Q: What does r2SCAN0 give for VNb2TaO10 (#8) (at p = 8 GPa)?
A: The calculated Eg (direct) is 3.893 eV.

Q: What does GW (G0W0@PBEsol) give for Rb2Si2Se5 (C2/c) (-3.6% biaxial strain in the (001) plane)?
A: The calculated Eg (direct) is 3.822 eV.

Q: What does HSE06+D3(BJ) give for C7H11NO5 (P-1) (+2% uniaxial strain along [010])?
A: The calculated Eg (direct) is 3.972 eV and the axial stress under uniaxial loading (tensile positive) is 0.213 GPa.

Q: What does TM give for β-silver gallate (-1% (100) biaxial strain)?
A: The calculated Eg (direct) is 0.424 eV.
As measured, unstrained AgGaO2 (β, cristobalite structure, Pna21) has a band gap of 2.18 eV.

Task: estimate the HSE06 result for Al5InP3Sb3 (#156) (-0.8% (0001) biaxial strain).
Answer: calculated Eg (direct) 0.292 eV

Q: What does HSE12s give for Ti3PtS8 (R-3m)?
A: The calculated Eg (direct) is 0.864 eV.

Q: What does GW (G0W0@PBE) give for cinnabar (mercuric sulfide) (#154)?
A: The calculated Eg (direct) is 2.288 eV.
Measurements on it find a band gap of 2.0 eV (red form).

Task: estimate the SCAN0 result for ilmenite zinc tin trioxide (at p = 10 GPa).
Answer: calculated Eg (direct) 4.838 eV
As measured, ZnSnO3 (R-3) at ambient pressure has an optical gap of 3.7 eV (at an unstated temperature, by optical absorption).

Task: estimate the HSE06 result for YAlO3 (Pnma) (+1% biaxial strain in the (001) plane).
Answer: calculated Eg (direct) 7.546 eV, strain energy 2.017 meV per atom and average in-plane stress (σxx + σyy)/2 (tensile > 0) 3.701 GPa

Task: estimate the WC result for KLiZnTe2 (I-4m2).
Answer: calculated Eg (direct) 1.572 eV

Task: estimate the HISS+SOC result for Cd2Pb3S5 (#139).
Answer: calculated Eg (direct) 0.822 eV and harmonic average of the effective mass of holes over crystal directions 0.203 m₀

Q: What does HISS give for N-niobia (+1% (001) biaxial strain)?
A: The calculated Eg (direct) is 4.272 eV, the harmonic average of the effective mass of holes over crystal directions is 9.007 m₀, the strain energy is 3.899 meV per atom and the average in-plane stress (σxx + σyy)/2 (tensile > 0) is 4.432 GPa.
As measured, unstrained Nb2O5 (orthorhombic, Pbam) has a band gap of 3.5 eV.

Q: What does PBEsol+D3 give for GaAl4P2As3 (R3m) (+3.6% shear strain between [11-20] and [0001])?
A: The calculated Eg (direct) is 1.597 eV.

Q: What does B1WC give for NiAs-type magnesium selenide?
A: The calculated Eg (direct) is 3.493 eV.
Experiment gives MgSe (zinc blende, F-43m) a band gap of 4.05 eV (300 K).

Task: estimate the evGW0@r2SCAN result for ordered Mg0.5Hg0.5S (#156).
Answer: calculated Eg (direct) 1.987 eV

Q: What does GFN1-xTB (tight binding) give for ordered Mo0.5W0.5S1.75Te0.25 (#156) ([11-20] axis strained by +1.6%, remaining dimensions unchanged)?
A: The calculated Eg (direct) is 1.228 eV.

Task: estimate the HSE06 result for InCuSrS3 (#63) (-0.5% uniaxial deformation along [001]).
Answer: calculated Eg (direct) 1.606 eV

Task: estimate the r²SCAN result for CsSe3 (#2) (constrained to the CsS3 lattice).
Answer: calculated Eg (direct) 0.981 eV

Q: What does MGGAC give for silicon monophosphide (#166)?
A: The calculated Eg (direct) is 2.704 eV.
When SiP (Cmc21) is measured, the band gap is 1.71 eV.

Task: estimate the rVV10 result for C5H5FBrN (#11) (at p = 6 GPa).
Answer: calculated Eg (direct) 2.008 eV

Q: What does HSE06 give for Na2CsSbSe4 (#121) (+1.6% uniaxial deformation along [100])?
A: The calculated Eg (direct) is 2.727 eV, the harmonic average of the effective mass of holes over crystal directions is 1.618 m₀, the strain energy is 0.678 meV per atom and the axial stress under uniaxial loading (tensile positive) is 0.419 GPa.

Task: estimate the r²SCAN result for InScNa2Cl6 (#146) ([1-100] axis strained by +2.25%, remaining dimensions unchanged).
Answer: calculated Eg (direct) 2.877 eV

Task: estimate the GW (G0W0@PBE) result for TiSSe (I212121) (-1% uniaxial strain along [010]).
Answer: calculated Eg (direct) 2.619 eV

Task: estimate the PBEsol result for PbCd7S7Se (#160).
Answer: calculated Eg (direct) 0.932 eV

Q: What does r²SCAN give for TiCaSiGeO7 (#1) (constrained to the CaZrSiGeO7 lattice)?
A: The calculated Eg (direct) is 3.162 eV.

Task: estimate the LDA result for a freestanding sheet of magnesium dichloride (strained +1% along both in-plane axes).
Answer: calculated Eg (direct) 5.999 eV

Q: What does HSE06+D3(BJ) give for AgH4C2N3Se2 (P21/c) (on the lattice of AgH4C2N3S2)?
A: The calculated Eg (direct) is 3.022 eV.

Q: What does HSE06+D3(BJ) give for HfZrTiSe6 (Cm)?
A: The calculated Eg (direct) is 0.755 eV.

Task: estimate the r²SCAN result for MgCd2ZnTe4 (R3m) (-0.75% biaxial strain in the (0001) plane).
Answer: calculated Eg (direct) 1.353 eV

Q: What does r²SCAN give for Al4GaBP6 (#156) (constrained to the GaAl4BAs6 lattice)?
A: The calculated Eg (direct) is 0.911 eV.

Task: estimate the HISS result for ZrSO (#62).
Answer: calculated Eg (direct) 3.631 eV and harmonic average of the effective mass of holes over crystal directions 0.752 m₀

Task: estimate the r²SCAN result for Ba8Sn3GeP8 (P1) (-2.4% biaxial strain in the (001) plane, other dimensions held).
Answer: calculated Eg (direct) 0.588 eV